Formula	Symmetry	Case	Method	Remark	Result	experimental value
WMo3S8	Imm2	-	PBE+D3(BJ)	doubtful	electron effective mass 0.57 m₀	-
hexagonal ordered Hg0.5Zn0.5S	P63mc, #186	+2.25% uniaxial strain along [1-100]	Stillinger-Weber (force field)	-	ΔE vs. the undeformed cell 3.027 meV per atom; uniaxial stress (tension positive) 1.951 GPa	-
hexagonal CrPCl	P-6m2, #187	at 2 GPa	r2SCAN+rVV10	-	density of states within about 0.2 eV of the Fermi energy 0.768 states/eV per atom; spin polarization near the Fermi level 85.42 %; max. atomic spin moment m_s 3.831 μ_B	-
monoclinic InAlO3	C2/m, #12	-	WC	doubtful: it includes the strain energy of another functional's geometry	E_f -2.24 eV atom⁻¹	-
Na6Cl5Br	Cmmm	-	DFT (r2SCAN)	doubtful: it includes the strain energy of another functional's geometry	E_f -2.05 eV atom⁻¹	-
Hg2Zn3O5	R3m	-	DFT (r2SCAN)	doubtful: it includes the strain energy of another functional's geometry	E_f -1.02 eV atom⁻¹	-
ferroelectric LiNbO3	R3c, #161	-1% biaxial strain in the (10-10) plane	DFT (PBEsol)	without LO-TO splitting	maximum zone-center phonon frequency (no LO-TO splitting) 883 1/cm	unstrained LiNbO3 (R-3): highest zone-centre phonon = 738 cm⁻¹ (powder, Raman scattering)
trigonal MgZn2O3	P3m1, #156	P3m1 order with 33% unlike pairs	HSE06@PBE	-	calculated electronic band gap 3.09 eV	MgZn2O3 (alloy, P63mc): band gap = 3.99 eV (film, optical transmission)
PtCu	P3m1	-	SCAN	-	density of states within about 0.2 eV of the Fermi energy 0.516 states/eV per atom	-
SnSi2Ge3	Imm2	-2.4% biaxial strain in the (001) plane	DFT (PBE)	without LO-TO splitting	maximum zone-center phonon frequency (no LO-TO splitting) 399 1/cm	-
CdHgTe2	P3m1	+0.5% biaxial strain in the (0001) plane	DFT (PBEsol)	-	atomic volume 34.7 A^3/atom	-
orthorhombic WCrGe2Si2	Amm2, #38	+3% biaxial strain in the (001) plane	DFT (PBEsol)	doubtful	density of states within about 0.2 eV of the Fermi energy 0.191 states/eV per atom	-
monoclinic TaW2Mo	P2/m, #10	+1.5% biaxial strain in the (001) plane	MACE-MPA-0 (machine-learned potential)	-	ΔE vs. the undeformed cell 10.28 meV per atom; direction-averaged in-plane stress σ_ip (positive for tension) 6.497 GPa	-
MgBe3O4	P3m1	-	DFT (r2SCAN)	-	elastic stiffness constant C33 429.2 GPa; elastic stiffness constant C44 50.59 GPa	-
Bi2InSbSe6	-	nanosheet	PBEsol+D3	-	calculated E_g (direct) 1.162 eV	-
tetragonal TiNb2CN2	I4mm, #107	+6.75% shear strain between [001] and [100]	WC	-	calculated electronic band gap 0.00 eV	-
trigonal YLuO3	P-3m1, #164	+1% biaxial strain in the (0001) plane, other dimensions held	PET-MAD-S 1.6 (machine-learned potential)	-	ΔE vs. the undeformed cell 3.255 meV per atom; direction-averaged in-plane stress σ_ip (positive for tension) 3.883 GPa	-
Cd2SSe	Cc	-	PBE+D3(BJ)	-	configurational energy (Pmc21 ordering taken as zero) 2.423 meV per atom	-
orthorhombic Ge2SnTiO6	Amm2, #38	-	DFT (PBE)	-	wavenumber of the lowest-lying optical phonon at the Brillouin zone centre (negative if imaginary) -194.9 1/cm; one-third of the trace of the high-frequency dielectric tensor 5.778	-
trigonal PbBrI	P3m1, #156	-0.8% biaxial strain in the (0001) plane	rev-vdW-DF2	without LO-TO splitting	maximum zone-center phonon frequency (no LO-TO splitting) 120 1/cm	-
monoclinic CoNi7SiGe7	Cm, #8	-	DFT (PBEsol)	-	E_f -0.40 eV atom⁻¹	-
CrTaO4	I41md	+3% biaxial strain in the (001) plane	DFT (PBEsol)	-	max. atomic spin moment m_s 2.744 μ_B; ΔE vs. the undeformed cell 21.95 meV per atom; direction-averaged in-plane stress σ_ip (positive for tension) 10.86 GPa	-
orthorhombic ordered TaGa0.5Al0.5	Cmmm, #65	-	DFT (PBE)	-	density of states within about 0.2 eV of the Fermi energy 0.407 states/eV per atom; average Fermi velocity 5.540 10⁵ m/s	-
orthorhombic YSc3AlInAs6	Pmm2, #25	-	SevenNet-l3i5 (machine-learned potential)	-	bulk modulus 75 GPa	-
trigonal ordered Ga0.5Al0.5P	P3m1, #156	+1% uniaxial strain along [0001]	DFT (r2SCAN)	-	strain averaged over the two transverse directions -0.171 %	-
orthorhombic CaCdMn2Bi4	Pmm2, #25	-	DFT (PBEsol)	doubtful: the result may have an error that comes from the set-up or the analysis	average Cd-site bond length (12 nearest neighbors) 3.258 Å	-
rhombohedral In2PI	R3m, #160	-	HSE06@PBE	-	calculated electronic band gap 1.24 eV	-
monoclinic K4RuIrO6	C2, #5	-	DFT (r2SCAN)	-	max. atomic spin moment m_s 1.594 μ_B	-
monoclinic TiSi3O8	C2/m, #12	-	SevenNet-0+D3(BJ) (machine-learned potential)	-	atomic volume 8.5 A^3/atom	-
Cu2FeSnS4	Fmm2	+1.5% uniaxial strain along [100], other dimensions held	PBE0	-	calculated electronic band gap 1.88 eV	unstrained Cu2FeSnS4 (I-42m): band gap = 1.5 eV
trigonal In2Ga2SSe3	P3m1, #156	-1% biaxial strain in the (0001) plane	SCAN	-	electron effective mass 0.15 m₀	-
TiPtSiGe	Pmn21	+3% uniaxial strain along [100]	DFT (PBEsol)	doubtful: the average over energy may be far from the value at the Fermi level itself, and can even change the other way	density of states within about 0.2 eV of the Fermi energy 0.391 states/eV per atom	-